We ran r²SCAN on Fe3Co4Ge in P4/mmm (at 8 GPa) and found that its net magnetic moment μ is 1.95 μB/atom.
We ran N12 on Fe4SbAs in Imma (remark: doubtful: it relaxed to a cell whose proportions differ from the given one's by over 8%) and found that its net magnetic moment μ is 1.01 μB/atom.
We ran HSE03 on L12 Fe3Ga in Pm-3m and found that its net magnetic moment μ is 2.05 μB/atom.
We ran LDA on CoPt2Pd2 in I4mm and found that its net magnetic moment μ is 0.56 μB/atom.
When alpha-Sr2VO4 in I4/mmm (+3% biaxial strain in the (001) plane, other dimensions held) is calculated with optB88-vdW, the net magnetic moment μ is 0.12 μB/atom.
When PtMn in P4/mmm (+1.5% biaxial strain in the (110) plane) is calculated with TM, the net magnetic moment μ is 0.00 μB/atom.
We ran optB88-vdW on Mn2FePt9 in P-3m1 and found that its net magnetic moment μ is 1.06 μB/atom.
We ran AM05 on HfMnRu2 in P4/mmm (on the lattice of NbMnRu2) and found that its net magnetic moment μ is 0.83 μB/atom.
When SnVS4 in P2/m is calculated with BEEF-vdW (remark: doubtful: it relaxed to a cell whose proportions differ from the given one's by over 8%), the net magnetic moment μ is 0.15 μB/atom.
When FePt2Hg in P4/mmm (on the lattice of FePt2Zn) is calculated with LDA (VWN), the net magnetic moment μ is 0.83 μB/atom.
When CoAu3 in R-3m is calculated with r²SCAN, the net magnetic moment μ is 0.52 μB/atom.
When CrRh4 in I4/m (+1% uniaxial strain along [100]) is calculated with r²SCAN, the net magnetic moment μ is 0.34 μB/atom.
We ran PBEsol on GeCu2O4 in C2/c (+2.4% uniaxial strain along [100], other dimensions held) and found that its net magnetic moment μ is 0.00 μB/atom.
We ran AM05 on MnCr2Te4 in P-1 and found that its net magnetic moment μ is 0.00 μB/atom.
We ran r²SCAN on Cd5Mn3Se4Te4 in R3m (remark: not the ground state) and found that its net magnetic moment μ is 0.94 μB/atom.
When HfNbVN3 in P312 is calculated with r²SCAN+rVV10, the net magnetic moment μ is 0.17 μB/atom.
We ran LDA on alpha′-CoFe (-3% biaxial strain in the (111) plane) and found that its net magnetic moment μ is 2.11 μB/atom. When unstrained CoFe (Pm-3m) is measured, the saturation moment per atom is 2.4 μB (nearly complete atomic order).
When MgMoNi2C in P4/mmm is calculated with LDA, the net magnetic moment μ is 0.23 μB/atom.
We ran optB88-vdW on rutile molybdenum dioxide (+3.6% shear strain between [110] and [001]) and found that its net magnetic moment μ is 0.65 μB/atom.
When Co3Ga in I4/mmm is calculated with HSEsol (remark: doubtful: the cell isn't fully relaxed), the net magnetic moment μ is 1.33 μB/atom.
When CoPt5Ni2 in I4/mmm is calculated with HSEsol, the net magnetic moment μ is 0.76 μB/atom.
When MnRh2Al3 in P4/mmm is calculated with MS1, the net magnetic moment μ is 0.29 μB/atom.
We ran r²SCAN+SOC on Fe3Ge in Pm-3m (-1% uniaxial strain along [111]) and found that its net magnetic moment μ is 1.95 μB/atom. When unstrained Fe3Ge (Pm-3m) is measured, the net moment is 1.65 μB/atom (by magnetisation measurements).
We ran HSE06+D3(BJ) on WVMo2S8 in P-6m2 (on the lattice of WHfMo2S8) and found that its net magnetic moment μ is 0.09 μB/atom.